Computed values

crystal  space group  measured  functional  atomic volume [Å3/atom]
LaY2Pt  Cmcm  -  r²SCAN  30
RhNi5Zr2  Pbam  -  r²SCAN  13
Mo10Tl3O30  C2/m  -  r2SCAN+U  15
HgLiAsCl6  C2  -  r2SCAN+rVV10  24
GaRuCa2  R3m  -  r2SCAN+rVV10  28
Cu2AsS3  Cmc21  -  r²SCAN  20
CrMoV2  P4/mmm  -  r²SCAN  14
BaAl3Ge  I4mm  -  r²SCAN  23
SrBiCuS3  Cmcm  -  r²SCAN  23
beta-zinc borate phosphate  -  volume 11.26 Å³/atom (294 K, diffraction)  r²SCAN  11
CsBiGeTe3  P21/m  -  r2SCAN+rVV10  39
Sr3Ga2Ge2  C2/m  -  r²SCAN  28
L12 lanthanum tristannide  Pm-3m  volume 27.34 Å³/atom (diffraction)  r²SCAN  28
ZnNi4Y2Ge3  P-4m2  -  r²SCAN  16
FrCoVF6  C2/m  -  r2SCAN+U  16
WLa2C2  P42/mnm  -  r²SCAN  18